| crystal | symmetry | case | measured | method | energy of formation [eV per atom] |
|---|---|---|---|---|---|
| monoclinic Lu<sub>3</sub>YAl<sub>4</sub>O<sub>12</sub> | Pm | - | - | DFT-r2SCAN | -3.62 |
| Mn2SiO4 | I-4 | - | Mn2SiO4 (tephroite, Pnma): formation enthalpy -1731.5 kJ/mol, or -2.5637 eV/atom (298.15 K) | DFT-r2SCAN | -2.36 |
| cubic TiMoOs<sub>2</sub> | Fm-3m | - | - | DFT-r2SCAN | -0.17 |
| tetragonal Tl<sub>4</sub>BaSI<sub>4</sub> | I4/mmm | - | - | DFT-r2SCAN | -1.04 |
| rhombohedral LiCuGe<sub>3</sub>Te<sub>4</sub> | R3m | - | - | r²SCAN+D4 | -0.17 |
| trigonal Lu<sub>2</sub>SbO<sub>3</sub>Br<sub>3</sub> | P-3m1 | - | - | r²SCAN+D4 | -2.42 |
| trigonal SrZn<sub>2</sub>P<sub>2</sub> | P-3m1 | - | - | LAK | -0.85 |
| Tl2MoO4 | R3 | - | - | r²SCANh | -1.59 |
| hexagonal CsMnF3 | P63/mmc | - | - | DFT-r2SCAN | -2.98 |
| monoclinic Rb<sub>3</sub>MnO<sub>4</sub> | P2<sub>1</sub>/m | - | - | r²SCAN+U | -1.76 |
| hexagonal manganese monoantimonide | - | - | formation enthalpy -50 kJ/mol (298 K, thermochemical tables) | DFT-PBE | 0.01 |
| rhombohedral Rb<sub>2</sub>Ge<sub>3</sub>O<sub>7</sub> | R-3 | - | - | DFT-HSE06 | -1.70 |
| orthorhombic BeTiN<sub>2</sub> | Pnma | - | - | r²SCANh | -1.41 |
| monoclinic BaTe<sub>2</sub> (barium ditelluride) | C2/c | - | - | DFT-r2SCAN | -1.41 |
| trigonal Mn<sub>4</sub>NI<sub>5</sub> | P31m | - | - | r²SCAN+U+rVV10 | -0.66 |
| cubic TiBr<sub>3</sub> (titanium(III) bromide) | Pm-3m | - | TiBr3 (phase not stated): formation enthalpy -548.5 kJ/mol (298 K) | rev-vdW-DF2 | -0.99 |
| rhombohedral BaReF<sub>6</sub> | R-3m | - | - | DFT-r2SCAN | -3.12 |
| orthorhombic CuFeI<sub>4</sub> | I222 | - | - | r²SCAN+rVV10 | -0.31 |
| orthorhombic BaSO<sub>4</sub> (barium sulphate) | Cmcm | - | BaSO4 (Pnma): formation enthalpy -1473.2 kJ/mol (298 K) | DFT-PBE | -2.22 |
| BiU2N2 | I4/mmm | - | - | r²SCAN+rVV10 | -1.42 |
| orthorhombic Cs<sub>2</sub>MoO<sub>2</sub>F<sub>4</sub> | Imm2 | - | - | r²SCAN+rVV10 | -2.83 |
| tetragonal Sr<sub>2</sub>Mn<sub>2</sub>RhSb<sub>4</sub> | P4mm | - | - | DFT-r2SCAN | -0.73 |
| hP6-tungsten diboride | - | spin-restricted | - | DFT-PBE | -0.37 |
| trigonal Tl<sub>2</sub>Hg<sub>3</sub>S<sub>4</sub> | P3m1 | - | - | DFT-PBEsol | -0.20 |